DFT results

Compound; Space group; System; Theory; Remark; V/N [Å³ per atom]; experiment
AsCuTe; P-3m1; -; LDA; -; 24.3; -
Cs3O2S2Ta; Imm2; at p = 1.5 GPa; PBEsol; -; 30.2; -
Al2In2Sb5Tl; Imm2; at p = 6 GPa; PBEsol; -; 29.4; -
HgI; I4/mmm; -; PBEsol+D3(BJ)-ATM; -; 34.8; volume 34.92 Å³/atom (150 K, diffraction)
AlGaN2; P4/nmm; -; SCAN; -; 8.8; -
H4Li2Pd; I4/mmm; -; SevenNet-l3i5 (machine-learned potential); -; 9.4; -
niobium monoarsenide (NbAs); I41md; ε_biax = -2.4% in the (100) plane; r2SCAN; -; 17.2; unstrained NbAs (I41md): volume 17.39 Å³/atom (diffraction)
La3Au2Zn; P4/mmm; -; r2SCAN; -; 26.7; -
Al4CoCu2NiPt2; Cm; -; HISS+SOC; doubtful: the cells may be in different spin or electronic states, so their differences needn't come from the stated change; 14.6; -
MgTe3Zn2; Cmc21; -; r2SCAN; -; 30.3; -
AsPSiZn; I212121; -; r2SCAN; -; 20.1; -
Ag2AlGaTe6Zn2; P1; at p = 6 GPa; r2SCAN; -; 27.2; -
AlN2Sc; Pmmn; [100] axis strained uniaxially by -1.5%; r2SCAN; -; 9.8; -
Ge3Si; P3m1; -1% biaxial strain in the (0001) plane; Tersoff (force field); -; 21.6; -
Ga2In2S3Se; P3m1; at p = 4.5 GPa; LDA; -; 21.5; -
As3CuZr2; P-4m2; -; PET-OMat-S (machine-learned potential); -; 18.7; -
yttrium orthoniobate (YNbO4); C2/m; -; HISS; -; 15.0; YNbO4 (C2/c): volume 12.22 Å³/atom (diffraction)
GaHfIrRu; F-43m; -; PBEsol; -; 15.1; -
TeSe; C2; -; LDA; -; 26.9; -
IrPtTi4; P4/mmm; -; r2SCAN-L; -; 15.7; -
In2GaAlP4; Cm; -3.6% biaxial strain in the (100) plane; PBEsol; -; 21.6; -
AlBa2BiO6; Fm-3m; -; HSE06; -; 13.3; -
ZrAg5Sb; P4/mmm; -; r2SCAN; -; 20.7; -
GeLiRuTa; F-43m; -; rMS-RPBEl; -; 14.0; -